Volume, by material and method

C7H7NO5U (P-1)
- lab: 10.60 Å³/atom (100 K, diffraction)
- calculated, r2SCAN+rVV10: 10.23 Å³/atom

CuFe2F8·2H2O (C2/c)
- lab: 10.84 Å³/atom (diffraction)
- calculated, r2SCAN+U: 10.82 Å³/atom

C6H9KO8 (P21)
- lab: 9.23 Å³/atom (296 K, diffraction)
- calculated, r2SCAN+rVV10: 8.78 Å³/atom

TlTe (I4/mcm)
- lab: 32.37 Å³/atom (diffraction)
- calculated, DFT-r2SCAN: 33.65 Å³/atom
- calculated, PET-OMAD-S (machine-learned potential): 31.33 Å³/atom
- calculated, DFT-PBE: 34.19 Å³/atom
- calculated, MACE-MPA-0 (machine-learned potential): 34.77 Å³/atom
- calculated, r2SCAN+rVV10: 32.58 Å³/atom